Computed values

HSE06@PBE gives a (101̄0) slab of trigonal GaAl₅N₆ (P31m, #157) (4.7 Å film) a calculated band gap of 3.16 eV. HSE06@PBE predicts that the (001) surface of Ta3N5 (Cmcm) (10.2 Å film) has a calculated band gap of 2.39 eV. HSE06+D3(BJ) predicts that a (110) surface slab of BiGa (about 11 Å thick, with Sb for the outermost Bi) has a calculated band gap of 0.42 eV. r²SCAN+rVV10 predicts that a (111) film of LaBi3 (about 9 Å thick) has a calculated band gap of 0.00 eV. HSE03 gives Na4O12IBr3 (R3) a calculated band gap of 5.39 eV. HSE06@PBE predicts that a (001) surface slab of TaInO₄ (about 8 Å thick, with Se for the outermost O) has a calculated band gap of 1.17 eV. PBE0@PBE predicts that Ga2Al2NP3 (Cm) has a calculated band gap of 2.42 eV. PBE predicts that a (010) slab of monoclinic MoGeSi (P2₁/m, #11) (5.1 Å film) has a calculated band gap of 0.00 eV. LDA predicts that A-type Y2O3 (P-3m1) has a calculated band gap of 4.07 eV. As measured, Y2O3 (Ia-3) has a band gap of 5.6 eV (approximate). PBE gives a (100) slab of orthorhombic ordered GaP₀.₈Sb₀.₂ (Imm2, #44) (6.0 Å film) a calculated band gap of 0.44 eV. HSEsol predicts that a (100) slab of monoclinic InTe (C2/m, #12) (11.5 Å film) has a calculated band gap of 0.00 eV. Measurements on bulk InTe (tetragonal TlSe-type, I4/mcm) find a band gap of 0.4 eV (77 K, scanning tunnelling spectroscopy). HSE06@PBE predicts that an ultrathin sheet of GeTe has a calculated band gap of 1.28 eV.